Computed values

1. GaVGe$_{2}$ (R3m, rhombohedral), P = 1 GPa: r2SCAN+rVV10 density of states within about 0.2 eV of the Fermi level 0.655 states/eV per atom, mean Fermi velocity 4.541 10⁵ m/s
2. PtNi3SiGe3 (Pm), -2.4% uniaxial strain along [001]: PBE density of states within about 0.2 eV of the Fermi level 0.306 states/eV per atom, energy relative to the unstrained cell 3.459 meV/atom, uniaxial stress, positive in tension -3.148 GPa
3. β-Fe$_{2}$PO$_{5}$, P = 5 GPa: PBEsol density of states within about 0.4 eV of the Fermi level 0.531 states/eV per atom, largest spin moment on one atom 3.674 μB [experimental value: Fe2PO5 (Pnma) at ambient pressure: ordered moment 4.22 μB (for Fe, the larger of two iron sites, at 12.1 K)]
4. GeZnO$_{2}$ (Pmc2$_{1}$, orthorhombic): PBEsol density 4.660 g/cm³, mean distance to the nearest neighbour 1.889 Å, lattice constant a 3.194 Å, lattice constant c 5.059 Å, mean distance from the Ge site to its 4 nearest neighbours 2.282 Å